Relaxed structures from a DFT study of W on Si's site in HfSiO4 (I41/amd)

They can include metastable forms and reference structures, such as a clean host or a free molecule. Learned potentials proposed many of the starting structures, and made any amorphous part.

A periodic cell (Hf16O64Si15W, charge +2), relaxed in r2SCAN with forces of up to 0.10 eV/Å left:
96
Lattice="6.5812 -6.5812 5.9708 6.5812 6.5812 5.9708 -6.5812 -6.5812 5.9708" pbc="T T T"
O -1.212 -1.636 2.645
O 1.212 -1.634 2.644
Si 0 -1.64 3.73
Hf 3.419 1.645 3.769
O 3.301 -2.864 4.149
O 3.304 -0.421 4.15
O 0 -2.846 4.816
O -0.001 -0.377 4.769
Hf 0 -4.937 5.225
Si 3.293 -1.644 5.225
O -2.092 -4.936 5.632
O 2.091 -4.937 5.633
O -4.562 -4.937 5.684
O 4.562 -4.935 5.683
O 2.083 1.645 5.67
O 4.527 1.645 5.654
O 2.073 -1.636 6.3
O 4.516 -1.634 6.3
Si -3.297 -4.937 6.72
Si 3.297 -4.937 6.72
Hf 0.001 -1.668 6.713
Hf 6.581 -1.518 6.681
Si 3.302 1.645 6.738
Hf 6.581 4.809 6.681
O 6.577 -6.267 7.059
O 0 -6.15 7.116
O 0 -3.724 7.116
O 6.583 -3.603 7.065
O 6.582 0.454 7.134
O 6.582 2.837 7.136
O -3.297 -6.15 7.804
O 3.301 -6.15 7.805
O -3.3 -3.725 7.805
O 3.301 -3.725 7.806
O 3.31 0.429 7.812
O 3.31 2.86 7.813
Hf -3.289 -8.229 8.211
Hf 3.289 -8.229 8.209
Si 0 -4.937 8.184
W 6.58 -4.937 8.21
Hf 3.289 -1.645 8.21
Si 6.581 1.645 8.236
O -1.215 -8.208 8.608
O 1.216 -8.207 8.609
O -1.215 -1.667 8.608
O 1.216 -1.667 8.608
O 5.369 -1.654 8.616
O 7.794 -1.653 8.615
O -1.191 -4.937 9.286
O 1.192 -4.937 9.285
O 5.369 1.644 9.304
O 7.793 1.644 9.305
O 5.25 -4.938 9.362
O 7.915 -4.945 9.355
Si 0 -8.216 9.682
Hf 3.164 -4.936 9.739
Si 0 -1.659 9.681
Si 6.582 -1.652 9.7
Hf 3.312 1.644 9.707
Hf 9.85 1.645 9.709
O 3.28 -9.445 10.12
O 3.279 -7.002 10.121
O 3.279 -2.87 10.121
O 9.883 -2.871 10.12
O 3.281 -0.428 10.12
O 9.884 -0.428 10.121
O 6.583 -2.919 10.735
O 0.001 -0.439 10.748
O 0 -9.435 10.75
O 0 -6.992 10.767
O 0.001 -2.882 10.767
O 6.581 -0.448 10.789
Hf 0 -11.519 11.046
Si 3.289 -8.225 11.196
Hf 0 -4.936 11.195
Si 3.289 -1.648 11.196
Si 9.874 -1.648 11.196
Hf 6.58 -4.938 11.345
O 2.055 -4.936 11.624
O 4.498 -4.937 11.643
O 2.066 -8.215 12.271
O 4.509 -8.217 12.271
O 2.066 -1.657 12.271
O 4.509 -1.658 12.271
O 8.654 -1.657 12.271
O 11.097 -1.659 12.27
Si 3.278 -4.937 12.71
Hf 6.582 -1.625 12.684
O 6.582 -6.156 13.114
O 6.582 -3.718 13.114
O 3.269 -6.152 13.783
O 3.269 -3.722 13.784
Hf 3.292 -8.226 14.182
Si 6.581 -4.937 14.181
O 5.363 -4.937 15.247
O 7.8 -4.936 15.248

A periodic cell (Hf16O64Si15W, atomic moments summing to 1.8 μB), relaxed in r2SCAN:
96
Lattice="6.5812 -6.5812 5.9708 6.5812 6.5812 5.9708 -6.5812 -6.5812 5.9708" pbc="T T T"
O -1.211 -1.612 2.647
O 1.211 -1.614 2.646
Si 0 -1.64 3.731
Hf 3.314 1.645 3.792
O 3.295 -2.859 4.149
O 3.301 -0.428 4.152
O 0 -2.87 4.797
O 0.002 -0.446 4.837
Hf 0 -4.937 5.232
Si 3.293 -1.644 5.225
O -4.51 -4.933 5.619
O 4.51 -4.94 5.619
O -2.08 -4.939 5.656
O 2.079 -4.935 5.656
O 2.097 1.642 5.747
O 4.531 1.645 5.659
O 2.081 -1.652 6.305
O 4.511 -1.623 6.295
Si -3.311 -4.937 6.723
Si 3.311 -4.937 6.723
Hf 0.001 -1.661 6.699
Hf 6.581 -1.588 6.657
Hf 6.581 4.876 6.656
Si 3.333 1.644 6.766
O 6.587 -6.255 6.879
O 6.576 -3.618 6.879
O 0.002 -6.146 7.116
O -0.002 -3.727 7.117
O 6.581 0.438 7.142
O 6.582 2.851 7.143
O -3.34 -6.149 7.806
O 3.335 -6.149 7.806
O -3.335 -3.726 7.807
O 3.339 -3.725 7.806
O 3.345 0.422 7.832
O 3.344 2.866 7.832
Hf -3.299 -8.22 8.211
Hf 3.3 -8.22 8.21
Si 0 -4.937 8.201
W 6.581 -4.936 8.17
Hf 3.3 -1.654 8.21
Si 6.581 1.644 8.228
O -1.223 -8.174 8.59
O 1.223 -8.175 8.59
O -1.223 -1.697 8.59
O 1.223 -1.698 8.591
O 5.37 -1.678 8.617
O 7.793 -1.68 8.617
O -1.213 -4.939 9.28
O 1.213 -4.935 9.28
O 5.37 1.646 9.308
O 7.793 1.643 9.308
O 5.31 -4.942 9.561
O 7.852 -4.934 9.561
Si 0 -8.191 9.653
Si 0 -1.682 9.653
Si 6.581 -1.652 9.701
Hf 3.307 1.645 9.719
Hf 9.856 1.644 9.721
Hf 3.268 -4.936 9.761
O 3.289 -9.439 10.119
O 3.278 -7.009 10.123
O 3.281 -2.864 10.122
O 9.885 -2.865 10.123
O 3.287 -0.433 10.12
O 9.874 -0.434 10.12
O 0.001 -9.429 10.669
O 0 -0.444 10.67
O 0.001 -6.991 10.76
O -0.001 -2.883 10.759
O 6.58 -2.847 10.807
O 6.582 -0.423 10.767
Hf 0 -11.518 11.075
Si 3.289 -8.225 11.196
Hf 0 -4.936 11.188
Si 3.289 -1.649 11.196
Si 9.874 -1.649 11.196
Hf 6.582 -4.936 11.288
O 2.05 -4.937 11.629
O 4.484 -4.935 11.718
O 2.071 -8.207 12.267
O 4.501 -8.232 12.275
O 2.07 -1.67 12.266
O 11.093 -1.666 12.267
O 4.501 -1.641 12.276
O 8.662 -1.642 12.274
Si 3.248 -4.936 12.736
Hf 6.582 -1.631 12.669
O 6.581 -6.169 13.125
O 6.582 -3.704 13.125
O 3.237 -6.159 13.802
O 3.236 -3.716 13.804
Hf 3.282 -8.236 14.183
Si 6.582 -4.937 14.173
O 5.353 -4.936 15.231
O 7.81 -4.938 15.232

A periodic cell (Hf16O64Si15W, charge -2), relaxed in r2SCAN with forces of up to 0.41 eV/Å left:
96
Lattice="6.5812 -6.5812 5.9708 6.5812 6.5812 5.9708 -6.5812 -6.5812 5.9708" pbc="T T T"
O 1.211 -1.601 2.624
O -1.235 -1.633 2.66
O 1.745 1.176 2.831
Si 0.004 -1.611 3.72
Hf 3.434 1.657 3.757
O 3.278 -2.843 4.141
O 3.37 -0.417 4.143
O 0.011 -2.81 4.804
O 0.045 -0.368 4.778
Hf -0.007 -5.032 5.221
Si 3.303 -1.631 5.211
O 2.065 -4.901 5.647
O 4.465 -4.892 5.617
O -2.07 -4.848 5.572
O 2.053 1.661 5.569
O -4.482 -5.011 5.685
O 4.497 1.657 5.685
O 2.093 -1.626 6.292
O 4.514 -1.629 6.288
Hf 6.589 -1.621 6.647
Si -3.218 -4.951 6.715
Si 3.277 -4.934 6.725
Hf 0.019 -1.636 6.681
Si 3.221 1.649 6.706
Hf 6.562 4.984 6.686
O 6.614 -3.672 6.923
O 6.348 -6.207 6.961
O 6.571 0.427 7.136
O 6.571 2.86 7.142
O -0.001 -6.089 7.223
O 0 -3.661 7.152
O -2.91 -6.189 7.708
O 3.228 -6.169 7.769
O -3.192 -3.707 7.768
O 3.296 -3.729 7.815
O 3.252 0.422 7.775
O 3.231 2.855 7.795
Hf -3.27 -8.188 8.194
Hf 3.272 -8.222 8.191
Si 0.014 -4.854 8.231
Hf 3.331 -1.652 8.203
Si 6.565 1.639 8.22
W 6.693 -4.852 8.471
O -1.223 -8.208 8.614
O 1.235 -8.159 8.614
O 5.387 -1.808 8.57
O -1.213 -1.664 8.608
O 1.243 -1.681 8.607
O 7.83 -1.727 8.602
O 1.208 -4.879 9.319
O 5.329 1.649 9.254
O 7.781 1.648 9.292
O 5.145 -5.189 9.426
O -1.163 -4.847 9.35
Si 6.634 -2.553 9.386
Si 0.005 -8.192 9.659
Si 0.016 -1.663 9.668
Hf 3.289 1.647 9.711
Hf 9.843 1.662 9.736
Hf 3.2 -4.94 9.767
O 3.275 -9.439 10.109
O 3.232 -7.006 10.122
O 3.274 -2.866 10.132
O 9.86 -2.861 10.101
O 3.339 -0.438 10.094
O 9.88 -0.426 10.125
O 0.013 -9.414 10.712
O 0.015 -0.435 10.707
O -0.009 -6.973 10.754
O 0.008 -2.856 10.779
O 6.565 -0.353 10.933
O 6.454 -2.796 10.977
Hf -0.02 -11.535 11.21
Si 3.294 -8.223 11.182
Hf -0.02 -4.906 11.241
Si 3.297 -1.637 11.193
Si 9.853 -1.647 11.188
Hf 6.445 -4.879 11.318
O 2.012 -4.937 11.662
O 4.414 -4.913 11.704
O 4.518 -8.177 12.247
O 2.088 -8.215 12.264
O 4.47 -1.71 12.298
O 8.656 -1.664 12.271
O 11.072 -1.696 12.257
O 2.064 -1.582 12.254
Hf 6.561 -1.522 12.62
Si 3.209 -4.921 12.758
O 6.588 -6.166 13.159
O 6.597 -3.697 13.178
O 3.233 -6.151 13.805
O 3.214 -3.701 13.811
Hf 3.29 -8.228 14.169
Si 6.578 -4.926 14.22
O 5.336 -4.938 15.268
O 7.798 -4.949 15.295

A periodic cell (Hf16O64Si15W, charge -2, atomic moments summing to 1.8 μB), relaxed in r2SCAN with forces of up to 0.14 eV/Å left:
96
Lattice="6.5812 -6.5812 5.9708 6.5812 6.5812 5.9708 -6.5812 -6.5812 5.9708" pbc="T T T"
O -1.217 -1.596 2.651
O 1.219 -1.597 2.653
O 1.369 1.36 3.53
Si 0 -1.641 3.732
Hf 3.336 1.629 3.792
O 3.285 -2.865 4.14
O 3.339 -0.434 4.153
O 0.001 -2.872 4.785
O -0.005 -0.469 4.87
Hf 0.001 -5.057 5.235
Si 3.292 -1.652 5.212
O -4.487 -4.946 5.608
O 4.491 -4.947 5.612
O -2.078 -4.918 5.652
O 2.08 -4.917 5.652
O 4.521 1.65 5.668
O 2.087 1.66 5.743
O 2.089 -1.653 6.299
O 4.512 -1.625 6.269
Hf 6.581 -1.565 6.601
Si -3.3 -4.943 6.717
Si 3.3 -4.943 6.718
Hf 0 -1.677 6.686
Hf 6.582 5.007 6.677
O 6.586 -3.608 6.786
Si 3.318 1.652 6.765
O 6.591 -6.182 6.891
O 0 -3.698 7.135
O 6.58 0.467 7.107
O 0.001 -6.116 7.214
O 6.583 2.878 7.154
O -3.27 -6.156 7.79
O 3.268 -6.158 7.789
O -3.369 -3.734 7.802
O 3.364 -3.733 7.803
O 3.326 0.422 7.817
O 3.344 2.867 7.831
Hf -3.29 -8.217 8.197
Hf 3.29 -8.217 8.196
Si 0 -4.881 8.231
Hf 3.328 -1.648 8.2
Si 6.582 1.651 8.224
W 6.583 -4.7 8.334
O -1.238 -8.154 8.584
O 1.24 -8.153 8.585
O -1.231 -1.705 8.595
O 1.232 -1.705 8.596
O 5.356 -1.641 8.57
O 7.807 -1.638 8.571
O -1.212 -4.873 9.307
O 1.21 -4.872 9.309
Si 6.583 -2.471 9.331
O 5.36 1.632 9.289
O 7.804 1.633 9.288
O 5.21 -5.206 9.498
Si 0 -8.164 9.617
Si 0 -1.679 9.649
Hf 3.311 1.64 9.72
Hf 9.854 1.64 9.722
Hf 3.244 -4.952 9.762
O 3.297 -9.445 10.111
O 3.247 -7.016 10.122
O 3.317 -2.871 10.118
O 9.846 -2.871 10.116
O 3.283 -0.437 10.111
O 9.88 -0.436 10.113
O 0 -9.403 10.627
O -0.001 -6.954 10.728
O -0.001 -0.437 10.658
O 0 -2.859 10.773
O 6.577 -2.851 10.925
O 6.583 -0.389 10.913
Hf 0.002 -11.527 11.128
Si 3.29 -8.233 11.183
Hf -0.001 -4.888 11.221
Si 3.295 -1.649 11.188
Si 9.869 -1.65 11.187
Hf 6.581 -4.958 11.289
O 2.061 -4.932 11.639
O 4.494 -4.928 11.715
O 2.069 -8.202 12.239
O 11.097 -1.657 12.25
O 4.491 -8.237 12.272
O 2.067 -1.658 12.251
O 4.476 -1.657 12.287
O 8.687 -1.662 12.287
Hf 6.582 -1.553 12.587
Si 3.264 -4.931 12.737
O 6.584 -6.177 13.139
O 6.581 -3.713 13.132
O 3.254 -6.158 13.791
O 3.241 -3.714 13.801
Hf 3.253 -8.228 14.173
Si 6.582 -4.93 14.185
O 5.346 -4.943 15.238
O 7.818 -4.941 15.238

A periodic cell (Hf16O64Si15W, charge -4), relaxed in r2SCAN with forces of up to 0.11 eV/Å left:
96
Lattice="6.5812 -6.5812 5.9708 6.5812 6.5812 5.9708 -6.5812 -6.5812 5.9708" pbc="T T T"
O 1.152 -1.833 2.624
O 1.845 0.566 2.612
O -1.274 -1.628 2.679
Si -0.024 -1.657 3.724
Hf 3.069 1.687 3.709
O 3.276 -2.832 4.17
O 3.389 -0.405 4.182
O -0.026 -2.83 4.836
O 0.062 -0.409 4.779
Si 3.31 -1.621 5.23
Hf 0.005 -5.017 5.251
O -2.053 -4.736 5.535
O 4.489 -4.864 5.634
O 2.03 1.639 5.639
O -4.446 -5.035 5.653
O 2.081 -4.884 5.655
O 4.484 1.675 5.703
O 2.099 -1.625 6.311
O 4.519 -1.639 6.314
Si -3.178 -4.936 6.687
Si 3.296 -4.922 6.731
Hf 0.024 -1.636 6.689
Hf 6.594 -1.632 6.679
Si 3.244 1.646 6.722
Hf 6.549 4.985 6.687
O 6.401 -6.22 6.944
O 6.718 -3.696 6.96
O 6.56 0.413 7.143
O 6.541 2.843 7.12
O 0.045 -6.076 7.245
O -0.016 -3.66 7.169
O -2.692 -6.185 7.562
O -3.271 -3.702 7.742
O 3.25 -6.159 7.773
O 3.296 -3.725 7.825
O 3.274 0.42 7.798
O 3.22 2.862 7.805
Hf 3.244 -8.212 8.194
Hf -3.357 -8.033 8.202
Hf 3.39 -1.662 8.23
Si 6.564 1.635 8.21
Si -0.043 -4.848 8.277
W 6.915 -4.893 8.505
O -1.261 -8.204 8.619
O 1.206 -8.168 8.625
O 5.435 -1.9 8.578
O -1.211 -1.659 8.598
O 1.255 -1.673 8.611
O 7.835 -1.636 8.597
O 5.325 1.662 9.238
O 1.191 -4.867 9.334
Si 6.773 -2.686 9.346
O 7.774 1.651 9.298
O -1.246 -4.804 9.36
O 5.221 -5.139 9.459
Si -0.036 -8.197 9.666
Si 0.018 -1.659 9.659
Hf 3.297 1.658 9.708
Hf 9.848 1.708 9.72
Hf 3.267 -4.936 9.761
O 3.243 -9.423 10.104
O 3.228 -6.998 10.118
O 3.251 -2.853 10.133
O 9.84 -2.79 10.087
O 3.379 -0.431 10.106
O 9.893 -0.37 10.141
O -0.01 -9.419 10.726
O -0.003 -0.421 10.676
O -0.029 -6.982 10.762
O 0.009 -2.832 10.787
O 6.517 -2.788 10.957
O 6.496 -0.328 10.958
Hf 0.001 -11.546 11.238
Si 3.287 -8.21 11.181
Hf -0.078 -4.906 11.206
Si 3.299 -1.633 11.201
Si 9.841 -1.606 11.186
Hf 6.455 -4.869 11.266
O 1.993 -4.922 11.662
O 4.403 -4.901 11.712
O 4.511 -8.169 12.245
O 2.083 -8.189 12.257
O 4.46 -1.771 12.299
O 11.055 -1.677 12.263
O 8.646 -1.622 12.28
O 2.057 -1.529 12.251
Hf 6.523 -1.515 12.611
Si 3.186 -4.878 12.758
O 6.573 -6.161 13.154
O 6.589 -3.685 13.178
O 3.233 -6.119 13.805
O 3.198 -3.66 13.82
Hf 3.272 -8.207 14.172
Si 6.571 -4.916 14.212
O 5.336 -4.924 15.267
O 7.797 -4.946 15.285

A periodic cell (Hf16O64Si15W, charge -3, atomic moments summing to 0.8 μB), relaxed in r2SCAN:
96
Lattice="6.5812 -6.5812 5.9708 6.5812 6.5812 5.9708 -6.5812 -6.5812 5.9708" pbc="T T T"
O 1.182 -1.753 2.626
O -1.254 -1.622 2.672
O 1.781 0.75 2.702
Si -0.009 -1.637 3.725
Hf 3.226 1.674 3.721
O 3.279 -2.84 4.156
O 3.395 -0.418 4.155
O -0.013 -2.825 4.825
O 0.048 -0.396 4.788
Hf -0.004 -5.02 5.243
Si 3.309 -1.627 5.219
O 4.479 -4.875 5.627
O -2.066 -4.771 5.563
O 2.048 1.639 5.604
O -4.462 -5.037 5.659
O 2.072 -4.895 5.657
O 4.485 1.656 5.687
O 2.097 -1.625 6.299
O 4.516 -1.637 6.301
Si -3.207 -4.953 6.704
Si 3.289 -4.925 6.73
Hf 0.02 -1.638 6.686
Hf 6.591 -1.621 6.657
Si 3.24 1.644 6.716
Hf 6.559 4.99 6.691
O 6.387 -6.205 6.949
O 6.69 -3.678 6.927
O 6.566 0.423 7.137
O 6.548 2.851 7.13
O 0.017 -6.083 7.24
O -0.019 -3.662 7.166
O -2.769 -6.189 7.63
O 3.254 -6.154 7.784
O -3.296 -3.719 7.771
O 3.295 -3.724 7.823
O 3.265 0.421 7.791
O 3.23 2.86 7.796
Hf 3.261 -8.216 8.193
Hf -3.308 -8.12 8.198
Hf 3.362 -1.654 8.218
Si 6.564 1.637 8.216
Si -0.037 -4.853 8.263
W 6.814 -4.847 8.483
O -1.237 -8.215 8.609
O 1.225 -8.157 8.619
O 5.41 -1.843 8.574
O -1.217 -1.667 8.604
O 1.247 -1.676 8.607
O 7.832 -1.655 8.601
O 1.185 -4.87 9.331
O 5.328 1.656 9.25
O 7.779 1.653 9.296
O -1.238 -4.82 9.358
Si 6.703 -2.613 9.354
O 5.213 -5.112 9.468
Si -0.014 -8.193 9.658
Si 0.015 -1.663 9.662
Hf 3.295 1.654 9.712
Hf 9.845 1.686 9.727
Hf 3.232 -4.936 9.763
O 3.256 -9.426 10.103
O 3.244 -6.997 10.122
O 3.253 -2.859 10.133
O 9.846 -2.823 10.098
O 3.364 -0.433 10.103
O 9.89 -0.396 10.132
O 0 -9.415 10.713
O 0.005 -0.428 10.686
O -0.023 -6.976 10.754
O 0.009 -2.842 10.786
O 6.524 -0.338 10.946
O 6.484 -2.794 10.958
Hf -0.007 -11.541 11.219
Si 3.292 -8.215 11.182
Hf -0.057 -4.904 11.224
Si 3.298 -1.635 11.198
Si 9.849 -1.622 11.188
Hf 6.471 -4.875 11.301
O 2.007 -4.926 11.656
O 4.416 -4.912 11.708
O 2.084 -8.194 12.256
O 4.509 -8.186 12.255
O 4.466 -1.751 12.296
O 11.065 -1.68 12.262
O 8.653 -1.635 12.277
O 2.064 -1.546 12.259
Hf 6.542 -1.517 12.608
Si 3.202 -4.898 12.754
O 6.582 -6.163 13.157
O 6.603 -3.692 13.174
O 3.234 -6.133 13.804
O 3.213 -3.68 13.814
Hf 3.274 -8.211 14.171
Si 6.576 -4.92 14.216
O 5.336 -4.929 15.265
O 7.799 -4.945 15.288

A periodic cell (Hf16O64Si15W, charge -1, atomic moments summing to 2.6 μB), relaxed in r2SCAN with forces of up to 0.10 eV/Å left:
96
Lattice="6.5812 -6.5812 5.9708 6.5812 6.5812 5.9708 -6.5812 -6.5812 5.9708" pbc="T T T"
O -1.211 -1.592 2.641
O 1.212 -1.593 2.641
Si 0 -1.616 3.724
Hf 3.287 1.645 3.807
O 3.286 -2.852 4.145
O 3.305 -0.426 4.157
O 0 -2.865 4.782
O 0.001 -0.458 4.866
Hf 0 -4.937 5.225
Si 3.294 -1.644 5.225
O -4.479 -4.936 5.584
O 4.479 -4.937 5.585
O -2.072 -4.937 5.668
O 2.072 -4.937 5.668
O 4.534 1.645 5.662
O 2.103 1.644 5.803
O 2.085 -1.652 6.304
O 4.511 -1.632 6.292
Hf 6.581 -1.65 6.643
Hf 6.581 4.938 6.643
Si -3.32 -4.937 6.726
Si 3.32 -4.937 6.726
Hf 0.001 -1.665 6.695
O 6.583 -6.206 6.771
O 6.58 -3.667 6.772
Si 3.354 1.644 6.785
O 0 -6.144 7.109
O 0 -3.73 7.109
O 6.582 0.428 7.144
O 6.582 2.861 7.145
O -3.345 -6.149 7.809
O 3.344 -6.149 7.809
O -3.344 -3.725 7.809
O 3.344 -3.725 7.809
O 3.372 0.417 7.843
O 3.372 2.871 7.843
Hf -3.303 -8.214 8.211
Hf 3.304 -8.214 8.209
Si 0 -4.937 8.201
W 6.581 -4.937 8.211
Hf 3.304 -1.659 8.21
Si 6.581 1.645 8.22
O -1.227 -8.146 8.578
O 1.227 -8.145 8.578
O -1.227 -1.728 8.577
O 1.227 -1.728 8.578
O 5.37 -1.699 8.612
O 7.793 -1.7 8.611
O -1.217 -4.937 9.276
O 1.217 -4.936 9.276
O 5.374 1.644 9.312
O 7.789 1.644 9.312
Si 0 -8.164 9.636
O 5.311 -4.939 9.649
O 7.851 -4.936 9.648
Si 0 -1.709 9.636
Si 6.582 -1.676 9.695
Hf 3.309 1.644 9.725
Hf 9.854 1.644 9.728
Hf 3.294 -4.936 9.777
O 3.297 -9.433 10.116
O 3.277 -7.007 10.128
O 3.277 -2.866 10.128
O 9.886 -2.866 10.128
O 3.296 -0.44 10.117
O 9.867 -0.44 10.116
O 0.001 -9.416 10.617
O 0 -0.458 10.617
O 0 -6.984 10.759
O 0 -2.889 10.759
O 6.581 -2.835 10.836
O 6.582 -0.428 10.752
Hf 0 -11.518 11.079
Si 3.288 -8.225 11.196
Hf -0.001 -4.937 11.195
Si 3.288 -1.649 11.196
Si 9.875 -1.649 11.195
Hf 6.582 -4.937 11.31
O 2.048 -4.936 11.632
O 4.479 -4.936 11.774
O 2.071 -8.214 12.264
O 4.497 -8.232 12.275
O 2.071 -1.661 12.264
O 11.092 -1.66 12.263
O 4.497 -1.641 12.276
O 8.666 -1.641 12.275
Hf 6.582 -1.627 12.665
Si 3.227 -4.937 12.756
O 6.581 -6.178 13.144
O 6.582 -3.695 13.144
O 3.208 -6.164 13.813
O 3.209 -3.71 13.814
Hf 3.278 -8.241 14.182
Si 6.581 -4.937 14.182
O 5.339 -4.936 15.218
O 7.824 -4.937 15.218

A periodic cell (Hf16O64Si15W, charge +1, atomic moments summing to 0.9 μB), relaxed in r2SCAN:
96
Lattice="6.5812 -6.5812 5.9708 6.5812 6.5812 5.9708 -6.5812 -6.5812 5.9708" pbc="T T T"
O 1.199 -1.604 2.628
O -1.223 -1.635 2.662
Si 0.001 -1.638 3.731
Hf 3.371 1.653 3.776
O 3.281 -2.848 4.136
O 3.29 -0.415 4.159
O 0.008 -2.858 4.806
O 0.052 -0.417 4.814
Hf 0 -4.937 5.225
Si 3.295 -1.642 5.225
O -4.52 -4.989 5.636
O -2.079 -4.945 5.644
O 2.079 -4.929 5.644
O 4.52 -4.884 5.636
O 2.087 1.635 5.701
O 4.525 1.647 5.655
O 2.089 -1.656 6.314
O 4.522 -1.647 6.291
Si -3.299 -4.938 6.719
Si 3.299 -4.936 6.719
Hf 0.01 -1.662 6.708
Hf 6.59 -1.566 6.675
Si 3.313 1.64 6.75
Hf 6.573 4.855 6.674
O 6.396 -6.235 6.964
O 6.767 -3.638 6.963
O -0.001 -6.149 7.117
O 0.001 -3.724 7.118
O 6.583 0.442 7.137
O 6.58 2.847 7.137
O 3.301 -6.16 7.788
O -3.334 -6.136 7.822
O -3.301 -3.714 7.788
O 3.332 -3.738 7.822
O 3.33 0.417 7.815
O 3.315 2.856 7.822
Hf -3.3 -8.218 8.21
Hf 3.287 -8.231 8.21
Si 0 -4.937 8.192
W 6.581 -4.936 8.211
Hf 3.3 -1.655 8.21
Si 6.582 1.645 8.229
O -1.226 -8.188 8.605
O 1.212 -8.203 8.599
O -1.212 -1.671 8.598
O 1.227 -1.685 8.606
O 5.383 -1.689 8.598
O 7.804 -1.657 8.632
O -1.202 -4.936 9.283
O 1.202 -4.939 9.284
O 5.369 1.643 9.303
O 7.794 1.646 9.303
O 5.282 -5.123 9.457
O 7.88 -4.75 9.457
Si -0.005 -8.205 9.671
Hf 3.21 -4.945 9.746
Si 0.005 -1.668 9.671
Si 6.58 -1.655 9.702
Hf 3.307 1.635 9.712
Hf 9.856 1.653 9.713
O 3.277 -9.452 10.129
O 3.262 -7.013 10.116
O 3.292 -2.877 10.129
O 9.902 -2.86 10.116
O 3.301 -0.444 10.107
O 9.886 -0.421 10.13
O -0.009 -9.432 10.719
O 0.01 -0.443 10.72
O 0.002 -6.993 10.766
O -0.002 -2.881 10.766
O 6.528 -2.876 10.785
O 6.574 -0.435 10.776
Hf 0 -11.518 11.075
Si 3.29 -8.227 11.196
Hf 0 -4.937 11.196
Si 3.287 -1.65 11.196
Si 9.873 -1.647 11.195
Hf 6.581 -4.937 11.315
O 2.056 -4.939 11.625
O 4.494 -4.927 11.672
O 2.077 -8.199 12.275
O 4.516 -8.214 12.262
O 8.647 -1.66 12.262
O 11.086 -1.675 12.275
O 2.059 -1.645 12.262
O 4.492 -1.636 12.285
Si 3.268 -4.932 12.72
Hf 6.573 -1.63 12.678
O 6.584 -6.159 13.118
O 6.579 -3.715 13.118
O 3.266 -6.149 13.792
O 3.252 -3.711 13.786
Hf 3.294 -8.224 14.182
Si 6.582 -4.937 14.181
O 5.359 -4.935 15.244
O 7.804 -4.939 15.244

A periodic cell (Hf16O64Si15W, charge -2, atomic moments summing to 1.8 μB), relaxed in r2SCAN with forces of up to 0.23 eV/Å left:
96
Lattice="6.5812 -6.5812 5.9708 6.5812 6.5812 5.9708 -6.5812 -6.5812 5.9708" pbc="T T T"
O -1.249 -1.589 2.728
O 1.187 -1.59 2.659
Si 0.003 -1.657 3.763
Hf 3.333 1.67 3.782
O 3.135 -2.749 4.038
O 3.305 -0.375 4.183
O 0.024 -2.891 4.818
O 0.093 -0.487 4.887
Hf 0.103 -4.957 5.249
Si 3.293 -1.634 5.207
O 4.433 -4.362 5.368
O -4.443 -4.946 5.592
O 2.208 -5.046 5.678
O -2.009 -4.938 5.658
O 2.103 1.657 5.725
O 4.534 1.676 5.661
O 2.12 -1.702 6.337
O 4.535 -1.639 6.256
O 5.243 -5.923 6.737
Si 3.614 -5.049 6.688
Si -3.257 -4.917 6.707
Hf 0.036 -1.65 6.734
Hf 6.607 -1.591 6.657
Si 3.333 1.639 6.761
Hf 6.49 5.318 6.805
O 6.756 -3.676 6.887
O 0.017 -6.149 7.133
O 0.064 -3.72 7.132
O 6.606 0.467 7.147
O 6.6 2.928 7.147
O -3.27 -6.115 7.812
O 3.513 -3.809 7.821
O -3.283 -3.691 7.78
O 3.358 0.393 7.804
O 3.309 2.843 7.849
O 3.128 -6.187 7.852
W 6.645 -5.17 8.044
Hf -3.338 -8.182 8.185
Hf 3.258 -8.217 8.224
Si 0.035 -4.931 8.217
Hf 3.331 -1.709 8.198
Si 6.59 1.71 8.209
O -1.247 -8.159 8.601
O 1.19 -8.189 8.578
O 5.403 -1.675 8.574
O -1.18 -1.604 8.612
O 1.25 -1.628 8.628
O 7.828 -1.639 8.633
O -1.2 -4.912 9.269
O 1.229 -4.903 9.304
O 5.388 1.657 9.306
O 7.8 1.663 9.315
O 5.343 -5.29 9.471
O 7.89 -4.898 9.479
Si -0.016 -8.13 9.659
Hf 3.302 -4.978 9.701
Si 6.593 -1.664 9.683
Si 0.029 -1.617 9.713
Hf 3.32 1.631 9.72
Hf 9.866 1.727 9.703
O 3.295 -9.45 10.138
O 3.233 -7.029 10.149
O 3.28 -2.873 10.12
O 9.894 -2.834 10.103
O 3.325 -0.451 10.096
O 9.953 -0.403 10.15
O 0.033 -9.351 10.692
O -0.001 -2.858 10.718
O 0.009 -6.933 10.764
O 6.532 -2.876 10.759
O 0.027 -0.379 10.772
O 6.576 -0.445 10.766
Hf -0.08 -11.424 11.114
Si 3.301 -8.239 11.213
Hf 6.602 -4.96 11.205
Hf 0.025 -4.824 11.225
Si 3.255 -1.645 11.195
Si 9.872 -1.641 11.207
O 2.084 -4.927 11.615
O 4.524 -4.92 11.67
O 8.617 -1.672 12.236
O 2.097 -8.205 12.295
O 4.534 -8.226 12.274
O 11.037 -1.743 12.324
O 2.039 -1.57 12.273
O 4.481 -1.648 12.265
Si 3.288 -4.923 12.702
Hf 6.56 -1.643 12.663
O 6.633 -6.153 13.094
O 6.589 -3.699 13.092
O 3.27 -6.145 13.77
O 3.26 -3.69 13.756
Hf 3.316 -8.202 14.197
Si 6.609 -4.926 14.153
O 5.352 -4.952 15.162
O 7.815 -4.918 15.233
